Simulation summary

| compound | symmetry | system | experiment | functional | remark | theoretical band gap Eg [eV] |
|---|---|---|---|---|---|---|
| aluminium niobate (AlNbO4) | Imm2 | +3% (001) biaxial strain, out-of-plane dimension fixed | - | HSE06@PBE | - | 5.6 |
| LiPdZn2 | Fm-3m | P = 5 GPa | - | rev-vdW-DF2 | - | 0.0 |
| niobium pentachloride (NbCl5) | I4/m | - | NbCl5 (C2/m): band gap 2.7 eV | HSE | - | 2.7 |
| CTiO4 | Cmmm | - | - | HSE | - | 1.0 |
| Ba3HfZr2O9 | Cmmm | +1% biaxial strain in the (001) plane, other dimensions held | - | GGA-PBE | - | 3.2 |
| VRh2Sn | I4/mmm | +0.5% biaxial strain in the (001) plane | - | GGA-PBEsol | - | 0.0 |
| MoHfCN | P4/mmm | - | - | GGA-PBEsol | - | 0.0 |
| thortveitite-type zinc diphosphate | - | - | - | HSE03 | - | 5.3 |
| KSnClI2 | P4/mmm | P = 4 GPa | - | HSE | - | 0.0 |
| KLaInTaO6 | P4mm | - | - | HSEsol | - | 3.0 |
| RuTe2 | Pa-3 | at 6 GPa | RuTe2 (Pa-3) at ambient pressure: band gap 0.39 eV (single crystal, optical absorption) | r²SCAN | - | 0.2 |
| Sr3HfZr2O9 | P4/mmm | - | - | HSE | - | 4.9 |
| CdHgZn2S4 | P3m1 | -1% biaxial strain in the (0001) plane | - | GLLB-SC | - | 1.7 |
| stannite Cu2ZnGeSe4 | I-42m | - | Cu2ZnGeSe4 (phase not stated): band gap 1.6 eV (direct) | r²SCAN | doubtful: so small a gap may close between the k-points | 0.1 |
| Ge2V2Te5 | P-3m1 | - | - | HSE | - | 0.0 |
| Al3As2Sb | P3m1 | -0.5% equibiaxial strain in (0001) | - | r²SCAN+D3(BJ) | - | 0.9 |